Within PBEsol0, potassium phosphide in #194 is found to have a computed energy gap of 1.52 eV.
Within rev-vdW-DF2, WMoTe<sub>4</sub> in #187 (remark: without LO-TO splitting) is found to have a highest phonon wavenumber at q = 0 (without LO–TO splitting) of 282 cm-1.
h-boron nitride was studied in optB88-vdW (remark: without LO-TO splitting), where its highest phonon wavenumber at q = 0 (without LO–TO splitting) equals 1353 cm-1. In experiments on BN (P63/mmc), the highest zone-centre phonon is 1367 cm⁻¹ (hexagonal, AA' stacking, infrared spectroscopy).
K2TaNbO6 in Fm-3m was studied in PBEsol, where its volume per atom equals 12.7 Å³ per atom.
CdAg in Pm-3m was studied in LDA, where its DOS within ~0.2 eV of E<sub>F</sub> equals 0.243 states/eV per atom, its avg. Fermi velocity v<sub>F</sub> equals 14.78 10⁵ m/s, its Hill shear modulus equals 22.09 GPa, its Young's modulus (Voigt–Reuss–Hill average) equals 62.24 GPa, its elastic constant C<sub>11</sub> equals 116.6 GPa and its elastic constant C<sub>12</sub> equals 112.3 GPa.
Within MACE-MPA-0 (machine-learned potential), B2 lithium auride (+1% equibiaxial strain in (111)) is found to have a volume per atom of 15.6 Å³ per atom.
matlockite-type CaFI in #129 was studied in PBEsol (remark: doubtful), where its hole eff. mass (directional harmonic avg.) equals 0.811 mₑ.
In<sub>2</sub>PSb in #115 (constrained to the In<sub>2</sub>AsSb lattice) was studied in PBE+D3, where its min. optical phonon freq. at Γ (imag. as negative) equals 35.58 cm-1.
Within optB88-vdW, RuSi<sub>2</sub> in #225 (remark: without LO-TO splitting) is found to have a highest phonon wavenumber at q = 0 (without LO–TO splitting) of 240 cm-1.
TaWCN in Pmm2 was studied in optB88-vdW, where its DOS within ~0.2 eV of E<sub>F</sub> equals 0.079 states/eV per atom.
Within r2SCAN, Cs<sub>2</sub>V<sub>5</sub>O<sub>13</sub> in #107 is found to have a largest atomic spin magnetic moment of 0.880 Bohr magnetons.
CrNbCN in R3m was studied in r2SCAN, where its magnetic moment equals 0.50 Bohr magnetons per atom.
Within HSE06, GaAl<sub>3</sub>P<sub>2</sub>As<sub>2</sub> in #6 (-1% equibiaxial strain in (001)) is found to have a computed minimum direct energy gap of 2.048 eV.
Within r2SCAN, rock-salt hafnium mononitride in #225 is found to have an E<sub>form</sub> of -1.88 eV atom⁻¹. When it is measured, the formation enthalpy is -369.2 kJ/mol (298.15 K).
ZnPTe<sub>3</sub> in #148 was studied in HSE03, where its computed minimum direct energy gap equals 1.162 eV.
Within r2SCAN, Ti<sub>6</sub>BSi<sub>2</sub> in #189 (+0.8% equibiaxial strain in (0001)) is found to have a volume per atom of 14.7 Å³ per atom. In the lab, unstrained Ti6BSi2 (P-62m) shows a volume of 14.86 Å³/atom (diffraction).